HSE06+D3 run on trigonal Ga18TeSe11S6 (P31m, trigonal) finished: calculated widest gap near the Fermi level = 1.883 eV, calculated gap between filled and empty levels = 1.883 eV
r2SCAN+SOC run on (10-10) hexagonal Pd6Ca2Ge3 surface (P-62m, hexagonal), 18.9 Å thin film (remark: doubtful: it includes the strain energy of another functional's geometry) finished: surface energy = 1.04 J/m²
LDA run on (101) tetragonal IrHf4As surface (P4/mcc, tetragonal), 4.2 Å thin film finished: work function = 4.08 eV
r²SCAN run on tetragonal GaNiFe2 (P4/mmm, tetragonal), neutral Ga-on-Fe antisite defect, periodic cell with 32 atoms finished: density of states within about 0.4 eV of the Fermi level = 0.604 states/eV per atom, spin polarisation near the Fermi level = -45.47 %, net spin moment of the cell = 38.67 μB, largest spin moment on one atom = 2.662 μB
PET-OMat-S (machine-learned potential) run on Ca4Cd3HgGe4 (I-42m) finished: energy of formation = -0.42 eV per atom
HSE06 run on Cu4Al (I4/m), (100) surface, 8.6 Å film finished: density of states within about 0.2 eV of the Fermi level = 0.202 states/eV per atom
vdW-DF2 run on monoclinic In2Zn3Ge3N8 (Pm, monoclinic), C replacing N (site 2 of 8), 1/16 substitution finished: calculated widest gap near the Fermi level = 0.522 eV, calculated gap between filled and empty levels = 0.000 eV
r2SCAN+rVV10 run on monoclinic PbNiNa2O4 (P2/m, monoclinic), neutral Na vacancy defect (site 1 of 2), periodic cell with 32 atoms finished: net spin moment of the cell = 7 μB, largest spin moment on one atom = 1.647 μB
BEEF-vdW run on orthorhombic CuSrO2 (Cmcm, orthorhombic), Pt replacing Cu, 1/8 substitution finished: density of states within about 0.4 eV of the Fermi level = 0.208 states/eV per atom
r²SCAN run on RuCrNbTa, (110) film, roughly 11 Å in thickness, outermost Cr sites occupied by V finished: net moment = 0.22 μB per atom
r²SCAN run on tetragonal AuSc2Mg (P4/mmm, tetragonal), neutral Sc vacancy defect, periodic cell with 32 atoms finished: mean outward shift of the defect site's first shell of neighbours = -0.064 Å, largest shift of a host atom = 0.624 Å
LDA run on (110) tetragonal MgCa2Sr2 surface (I4/mmm, tetragonal), 14.7 Å thin film finished: calculated band gap = 0.00 eV
PBEsol run on Zr2Ti3Ge4 (P21/c), (010) surface, 13.8 Å film finished: density of states within about 0.2 eV of the Fermi level = 0.764 states/eV per atom
HSE03 run on V2NiSi2 (C2/m), (001) surface, 7.6 Å film finished: density of states within about 0.2 eV of the Fermi level = 0.439 states/eV per atom
PET-OMat-S+D3(BJ) (machine-learned potential) run on hexagonal LiCl (lithium chloride) (P63/mmc, hexagonal) finished: volume = 15.8 Å³ per atom [lab value: LiCl (Fm-3m): volume = 17.00 Å³/atom (diffraction)]
EAM (force field) run on AuCu4 (I4/m) finished: lowest optical phonon at the zone centre (negative if imaginary) = 125.4 cm⁻¹
WC run on TiNi2Al (Fm-3m), (110) surface, 4.1 Å film (remark: doubtful: it includes the strain energy of another functional's geometry) finished: surface energy = 2.04 J/m²
HSE06 run on (10-10) hexagonal CuFe3Sc2 surface (P63/mmc, hexagonal), 12.5 Å thin film finished: net moment = 1.11 μB per atom
LDA run on (100) triclinic RbCl3 surface (P-1, triclinic), 16.5 Å thin film finished: calculated band gap = 2.14 eV
PBEsol run on tetragonal ordered LaSe0.5S0.5 (P4/mmm, tetragonal) finished: volume = 25.9 Å³ per atom
HSE06 run on triclinic MoV2TaO6 (P1, triclinic) (remark: doubtful) finished: calculated widest gap near the Fermi level = 1.795 eV, calculated gap between filled and empty levels = 1.795 eV, largest spin moment on one atom = 2.472 μB
r2SCAN+SOC run on body-centered cubic molybdenum, substitutional Pd, 1/32 substitution (remark: doubtful) finished: density of states within about 0.4 eV of the Fermi level = 0.643 states/eV per atom
PBEsol run on CaAuAs (P-6m2), (11-20) surface, 19.5 Å film finished: surface energy = 0.89 J/m²
HISS+SOC run on Sc2Sb (P4/nmm), (101) surface, 11.0 Å film finished: density of states within about 0.2 eV of the Fermi level = 0.648 states/eV per atom
r²SCAN run on CaHfS3 (Pnma), Zr substituting for Hf, 1 in 8 finished: lattice constant a = 7.006 Å, lattice constant b = 9.570 Å, lattice constant c = 6.537 Å, mean distance from the doped site to its 6 nearest neighbours = 2.553 Å, change in volume per atom = 0.239 %
r²SCAN run on CaZnSn, (001) film, about 8 Å thick (on the ordered crystal's own axes), with La for the outermost Ca (remark: doubtful) finished: work function = 2.40 eV
HSE06 run on monoclinic Zn5PdSc2 (P21/m, monoclinic), Zr replacing Sc (10-fold site), 1/8 substitution finished: density of states within about 0.4 eV of the Fermi level = 0.364 states/eV per atom
AM05 run on orthorhombic Bi3IrO7 (Cmcm, orthorhombic) finished: density of states within about 0.4 eV of the Fermi level = 0.349 states/eV per atom
LDA run on hexagonal TlYSSe (P63mc, hexagonal), Te replacing Se, 1/8 substitution (remark: doubtful: it includes the strain energy of another functional's geometry) finished: substitution energy = 0.81 eV
r²SCAN run on AuCu5Sn5Bi (P1), neutral Au interstitial, 24-atom cell finished: largest shift of a host atom = 0.373 Å
PBEsol run on orthorhombic IrMg2Ca (Cmcm, orthorhombic), Ag replacing Mg, 1/16 substitution finished: density of states within about 0.4 eV of the Fermi level = 0.421 states/eV per atom
HSE06 run on Pb6HfO8 (Fm-3m) finished: calculated band gap = 0.88 eV